How well do first-principles methods describe U2SiO8·2H2O (Fddd)?

Formation energy: measured: -4045 kJ/mol for U2SiH4O10, or -2.466 eV per atom (formation enthalpy, at 298 K, by oxide melt solution calorimetry) | calculated: r2SCAN meta-GGA -2.422 eV/atom; r2SCAN+rVV10 -2.434 eV/atom
Volume: measured: 12.83 Å³/atom (diffraction) | calculated: r2SCAN meta-GGA 12.73 Å³/atom; the RPA on the volume (on r2SCAN's orbitals) 12.52 Å³/atom; r2SCAN+rVV10 12.54 Å³/atom
Density: measured: 5.088 g/cm³ (soddyite, from X-ray cell) | calculated: r2SCAN meta-GGA 5.13 g/cm³; r2SCAN+rVV10 5.21 g/cm³